First-principles data

DFT (r2SCAN) predicts that Ru substituting for Co in CoPd2Al3 (space group P4/mmm) (1 in 4) has an a-axis lattice constant of 2.930 angstrom, a cell length c of 9.391 angstrom, an average distance from the impurity site to the 8 nearest atoms of 2.526 angstrom and a relative change in mean atomic volume of 1.037 %.

DFT (PBEsol) predicts that Mn substituting for Cr in CrRhPtPd (space group P4mm) (1 in 8) has an a-axis lattice constant of 2.682 angstrom, a cell length c of 7.608 angstrom, an average distance from the impurity site to the 12 nearest atoms of 2.620 angstrom and a relative change in mean atomic volume of 0.100 %.

DFT (r2SCAN) predicts that Mn incorporated on the Fe sublattice in WFePd6 (space group P4/mmm) (substituted fraction x = 1/4) has an a-axis lattice constant of 3.894 angstrom, a cell length c of 7.771 angstrom, an average distance from the impurity site to the 12 nearest atoms of 2.788 angstrom and a relative change in mean atomic volume of 0.500 %.

DFT (r2SCAN) predicts that SrAgCrSe3 (space group P21/m) has an a-axis lattice constant of 7.665 angstrom, a lattice parameter b of 3.991 angstrom and a cell length c of 9.319 angstrom.

DFT (r2SCAN) gives Sn incorporated on the Bi sublattice in YAuBi2 (space group P4/mmm) (substituted fraction x = 1/16) an a-axis lattice constant of 4.851 angstrom, a cell length c of 4.357 angstrom, an average distance from the impurity site to the 12 nearest atoms of 3.240 angstrom and a relative change in mean atomic volume of -0.341 %.

DFT (PBEsol) predicts that β-Er2Si2O7 has an a-axis lattice constant of 6.834 angstrom, a lattice parameter b of 8.888 angstrom, a cell length c of 4.737 angstrom, a volumetric mass density of 5.924 g/cm³, a nearest-neighbor distance averaged over all atoms of 1.743 angstrom and an angle β between the conventional lattice vectors a and c of 101.6 deg. In experiments on it, a = 6.853, b = 8.945, c = 4.722 Å (C-type thortveitite, monoclinic, 4 K, neutron powder diffraction, on the paper's own axes) and the density is 5.81 g/cm³ (type C (monoclinic), powder, X-ray density).

DFT (r2SCAN) predicts that Li incorporated on the Ga sublattice in IrGa4Al (space group I4/mcm) (substituted fraction x = 1/16) has an a-axis lattice constant of 6.426 angstrom, a cell length c of 9.638 angstrom, an average distance from the impurity site to the 9 nearest atoms of 2.789 angstrom and a relative change in mean atomic volume of -0.106 %.

DFT (r2SCAN) gives V5Mo (space group Cmmm) an a-axis lattice constant of 4.250 angstrom, a lattice parameter b of 12.82 angstrom, a cell length c of 3.011 angstrom, a volumetric mass density of 7.097 g/cm³, a nearest-neighbor distance averaged over all atoms of 2.567 angstrom and a shortest interatomic distance of 2.549 angstrom.

DFT (r2SCAN) predicts that MnNiZn6 (space group P4/mmm) has an a-axis lattice constant of 5.326 angstrom and a cell length c of 3.715 angstrom.

DFT (r2SCAN) predicts that Cu substituting for Mg (next to 12 Co, 3 Mg and 1 Nb) in Mg3NbCo8 (space group P3m1) (1 in 9) has an a-axis lattice constant of 4.788 angstrom, a cell length c of 7.801 angstrom, an average distance from the impurity site to the 16 nearest atoms of 2.805 angstrom and a relative change in mean atomic volume of -1.084 %.

hybrid DFT (HSE06) gives GeSe (space group Imm2) an a-axis lattice constant of 3.732 angstrom, a lattice parameter b of 14.25 angstrom, a cell length c of 5.878 angstrom, a volumetric mass density of 4.832 g/cm³, a nearest-neighbor distance averaged over all atoms of 2.554 angstrom and a shortest interatomic distance of 2.525 angstrom. As measured, GeSe (orthorhombic, Pnma) has a density of 5.6 g/cm³ (298 K).

DFT (r2SCAN) predicts that GaAlAsSb (space group R3m) has an a-axis lattice constant of 4.187 angstrom and a cell length c of 41.01 angstrom.